ordered Sc₀.₅In₀.₅N (R3̄m, no. 166), uniaxial strain ε = -1.5% along [0001] / PBEsol / volume: 12 Å³/atom
ordered Si₀.₅Ge₀.₃₇₅Sn₀.₁₂₅ (Pm, no. 6), biaxially strained by -2% in the (001) plane / GFN1-xTB (tight binding) / volume: 23 Å³/atom
BaAu₂PbO₄ (C2/m, no. 12), biaxially strained by +0.75% in the (001) plane / PBE / volume: 20 Å³/atom
AlBAs₂ (P3̄m1, no. 164) / r²SCAN+rVV10 / volume: 16 Å³/atom
AuI (aurous iodide) (P4₂/ncm, no. 138) / LDA / volume: 30 Å³/atom [lab value: volume = 32.48 Å³/atom (diffraction)]
Fe₃Co₁₀Pt (P3m1, no. 156), biaxially strained by -2% in the (0001) plane / EAM (force field) / volume: 11 Å³/atom
Ge₂InSbTe₅ (Cm, no. 8) / SevenNet-0 (machine-learned potential) / volume: 32 Å³/atom
cubic lead titanium oxide, Pmmm prior to relaxation / revPBE / volume: 13 Å³/atom [lab value: PbTiO3 (P4mm): volume = 12.66 Å³/atom (90 K, diffraction)]
gamma′-TaCo₃, biaxially strained by +3% in the (111) plane / PBEsol / volume: 12 Å³/atom [lab value: unstrained TaCo3 (Pm-3m): volume = 12.36 Å³/atom (diffraction)]
ordered Cd₀.₂₅Zn₀.₇₅S (P3m1, no. 156) / PBE / volume: 22 Å³/atom
MoSiC₂ (P3m1, no. 156) / PBEsol / volume: 11 Å³/atom
beta-trisilicon tetranitride / non-SCC DFTB (tight binding) / volume: 10 Å³/atom [lab value: volume = 10.39 Å³/atom (150 K, diffraction)]